Computed values

rutile TiO2 by HSE12s -> mean atomic volume 10.2 Å3/atom; vs observed: volume 10.39 Å³/atom (diffraction)
HgPb3S3Se [Pmmm] by HSE06 -> mean atomic volume 25.8 Å3/atom
YAuNi [Imma] by r²SCAN -> mean atomic volume 18.0 Å3/atom
Al2Sn2Se3S [Fmm2], -3% uniaxial deformation along [010] by HSE06 -> mean atomic volume 25.6 Å3/atom
BaRuPb2O6 [R-3] by HSE06 -> mean atomic volume 15.9 Å3/atom
CdZn3S3Se [R3m] by Stillinger-Weber (force field) -> mean atomic volume 21.8 Å3/atom
ZrNi2P2 [I4/mmm], (100) biaxial strain, ε = +0.5% by CHGNet 0.3.0 (machine-learned potential) -> mean atomic volume 13.2 Å3/atom
HfTiMoCu [P4mm] by PBEsol -> mean atomic volume 15.9 Å3/atom
In2O3 [C2/m] by r²SCAN -> mean atomic volume 12.2 Å3/atom; vs observed: In2O3 (R-3c): volume 12.61 Å³/atom (diffraction)
AcRhH6 [R-3m] by r²SCAN -> mean atomic volume 10.1 Å3/atom
CsLaIn2I6 [R3], (0001) biaxial strain, ε = +1.6% by PET-OMAD-S+D3(BJ) (machine-learned potential) -> mean atomic volume 44.0 Å3/atom
HfTiS4 [C2/c] by r²SCAN+rVV10 -> mean atomic volume 20.8 Å3/atom
TiCu2Pt2 [I4/mmm] by r²SCAN+rVV10 -> mean atomic volume 14.0 Å3/atom
CeFe2P2 [I4/mmm] by r²SCAN -> mean atomic volume 14.7 Å3/atom
Na3ClBr2 [P-3m1], P = 0.5 GPa by LDA -> mean atomic volume 22.5 Å3/atom
Cd3PBrI2 [Pm] by AM05 -> mean atomic volume 35.7 Å3/atom